{"compound": "ZnSe", "system": "+3.6% biaxial strain in the (001) plane", "method": "GW (G₀W₀@PBEsol)", "computed minimum vertical band gap [eV]": 1.976, "lab value": "unstrained ZnSe (cubic, F-43m): band gap = 2.8 eV"}
{"compound": "orthorhombic KBSi₂O₆", "space_group": "P2₁2₁2₁", "system": "at 4.5 GPa", "method": "r2SCAN", "effective mass of electrons [mₑ]": 0.52}
{"compound": "monoclinic CoPd₃Si₄", "space_group": "Pm", "system": "-1.2% biaxial strain in the (001) plane", "method": "PBEsol", "density of states at the Fermi energy [states/eV per atom]": 0.278, "energy relative to the unstrained structure [meV/atom]": 3.345, "⟨σ∥⟩ (tension positive) [GPa]": -3.212}
{"compound": "tetragonal ordered Ru₃Ge₀.₅Si₀.₅", "space_group": "P4/mmm", "method": "PET-OMat-S (machine-learned potential)", "elastic stiffness constant C44 [GPa]": 26.99}
{"compound": "Cu2CdSnO4", "space_group": "P-3m1", "system": "+1.6% biaxial strain in the (11-20) plane, other dimensions held", "method": "r2SCAN", "remark": "doubtful: the average over energy may be far from the value at the Fermi level itself, and can even change the other way", "near-Fermi-level density of states (DOS, window half-width ≈ 0.2 eV) [states/eV per atom]": 0.585}
{"compound": "YNbO4", "space_group": "Cmmm", "system": "at 3 GPa", "method": "HSE06@PBE", "computed bandgap energy [eV]": 4.3, "lab value": "YNbO4 (C2/c) at ambient pressure: band gap = 4.1 eV (powder, absorption edge and luminescence excitation)"}
{"compound": "trigonal GaSbN₂", "space_group": "P3m1", "system": "at 0.5 GPa", "method": "PBE", "lowest Γ-point phonon frequency excluding acoustic modes (imaginary reported as negative) [cm⁻¹]": 68.72}
{"compound": "2H-WSe2", "space_group": "P63/mmc", "system": "-1.5% biaxial strain in the (0001) plane", "method": "PBE+D3(BJ)", "lowest Γ-point phonon frequency excluding acoustic modes (imaginary reported as negative) [cm⁻¹]": 28.00, "⟨ε∞⟩": 13.09, "long-wavelength refractive index n∞ averaged over polarisation directions": 3.618, "lab value": "unstrained WSe2 (P63/mmc): refractive index = 4.5 (at 589 nm, only one index listed)"}
{"compound": "TiSSe", "system": "two-dimensional (2D) nanosheet", "method": "PET-MAD-S 1.6 (machine-learned potential)", "average in-plane Young's modulus Y2D [N/m]": 53.17}
{"compound": "tetragonal Sr₂TiMnO₆", "space_group": "P4/mmm", "method": "PBEsol", "remark": "not the ground state", "atomic volume [Å3/atom]": 11}
{"compound": "Co2Ni2GeSi", "space_group": "P-6m2", "system": "on the lattice of Ir2Ni2GeSi", "method": "PBE", "mean nearest-neighbor separation [Å]": 2.420, "average Co-site bond length (14 nearest neighbors) [Å]": 2.704}
{"compound": "hexagonal Na₃AgCr₂O₆", "space_group": "P6₃22", "method": "r2SCAN", "magnetic moment [μ_B/atom]": 0.3}
{"compound": "SrAu2", "space_group": "P6/mmm", "system": "-1% biaxial strain in the (0001) plane", "method": "PBE+D3(BJ)", "atomic volume [Å3/atom]": 25, "lab value": "unstrained SrAu2 (Imma): volume = 24.15 Å³/atom (diffraction)"}
{"compound": "trigonal ordered Ga₀.₅Al₀.₅As", "space_group": "P3m1", "method": "PBEsol", "cell length a [Å]": 3.998, "lattice parameter c [Å]": 6.580, "crystal density [g/cc]": 4.495, "mean nearest-neighbor separation [Å]": 2.452}
{"compound": "rhombohedral CsCoCl₃", "space_group": "R3̄m", "method": "PBEsol", "remark": "not the ground state", "largest local spin magnetic moment μ_spin [μ_B]": 2.476, "lab value": "CsCoCl3 (phase not stated): ordered moment = 3 μB (powder, for Co, 4.2 K, neutron diffraction)"}
{"compound": "Ti2N2O", "space_group": "Cmc21", "system": "-1% biaxial strain in the (100) plane", "method": "r2SCAN", "computed minimum vertical band gap [eV]": 2.522}
{"compound": "hexagonal WSn₂", "space_group": "P6₂22", "system": "on the lattice of WPb2", "method": "PBEsol", "mean nearest-neighbor separation [Å]": 2.953, "average Sn-site bond length (14 nearest neighbors) [Å]": 3.255}
{"compound": "orthorhombic Li₃Ag₂F₅", "space_group": "Immm", "system": "+1.6% biaxial strain in the (001) plane, other dimensions held", "method": "PBEsol", "effective mass of electrons [mₑ]": 0.88}
{"compound": "cubic KAlO₂", "method": "PBE", "remark": "doubtful: it includes the strain energy of another functional's geometry", "ΔEf [eV per atom]": -2.5, "lab value": "KAlO2 (Pbca): formation enthalpy = -1141 kJ/mol (298 K)"}
{"compound": "orthorhombic SrPbHf₂O₆", "space_group": "Pmm2", "system": "-3% biaxial strain in the (001) plane", "method": "PBE", "atomic volume [Å3/atom]": 14}
{"compound": "monoclinic GaAlN₂O₈", "space_group": "C2", "system": "+0.8% biaxial strain in the (001) plane", "method": "SevenNet-0 (machine-learned potential)", "atomic volume [Å3/atom]": 11}
{"compound": "orthorhombic La₂Ti₂O₇", "space_group": "Cmc2₁", "system": "+3% biaxial strain in the (001) plane", "method": "PBEsol", "computed minimum vertical band gap [eV]": 2.489, "lab value": "unstrained La2Ti2O7 (P21): optical gap = 4.0 eV"}
{"compound": "monoclinic CaVAsO₆", "space_group": "Cm", "system": "-1% biaxial strain in the (001) plane", "method": "r2SCAN", "atomic volume [Å3/atom]": 14}
{"compound": "tetragonal TiNbN₂", "space_group": "P4/mmm", "method": "rSCAN", "near-Fermi-level density of states (DOS, window half-width ≈ 0.2 eV) [states/eV per atom]": 0.454, "average Fermi velocity [10⁵ m/s]": 7.797}
{"compound": "orthorhombic SbSBr", "space_group": "Pnma", "method": "r2SCAN+D3(BJ)", "computed bandgap energy [eV]": 2.0, "lab value": "band gap = 2.22 eV"}
{"compound": "cubic InB₃P₄", "space_group": "P4̄3m", "method": "revTPSS", "lowest Γ-point phonon frequency excluding acoustic modes (imaginary reported as negative) [cm⁻¹]": 118.8}
{"compound": "tetragonal MoWO₅", "space_group": "I4mm", "method": "PBE", "near-Fermi-level density of states (DOS, window half-width ≈ 0.2 eV) [states/eV per atom]": 0.413}
{"compound": "rhombohedral InSbSe₂Te", "space_group": "R3m", "method": "PET-OMat-S+D3(BJ) (machine-learned potential)", "VRH shear modulus G [GPa]": 11.26, "Young's modulus (Voigt–Reuss–Hill average) [GPa]": 30.75, "elastic stiffness constant C11 [GPa]": 70.09, "elastic stiffness constant C12 [GPa]": 37.72, "elastic stiffness constant C13 [GPa]": 25.98, "elastic stiffness constant C33 [GPa]": 41.85}
{"compound": "hcp Co", "space_group": "P6₃/mmc", "method": "WC", "remark": "doubtful", "near-Fermi-level density of states (DOS, window half-width ≈ 0.2 eV) [states/eV per atom]": 0.817, "spin polarisation in the vicinity of the Fermi level [%]": -54.61}
{"compound": "trigonal AlAsO₄", "space_group": "P3₁21", "system": "-1.6% uniaxial strain along [0001]", "method": "PET-OMat-S (machine-learned potential)", "atomic volume [Å3/atom]": 14, "lab value": "unstrained AlAsO4 (P3121): volume = 13.61 Å³/atom (173 K, diffraction)"}
{"compound": "rhombohedral BiSbSe₂Te", "space_group": "R3m", "system": "+2.4% biaxial strain in the (0001) plane", "method": "LDA", "lowest Γ-point phonon frequency excluding acoustic modes (imaginary reported as negative) [cm⁻¹]": 51.32}
{"compound": "hexagonal HoMn₉Cd₂", "space_group": "P6₃/mmc", "method": "PBE", "remark": "4f levels left out", "computed Eg sampled on the k-grid (possibly larger than the full-zone gap, set to 0 when less than 0.1 eV) [eV]": 0.00}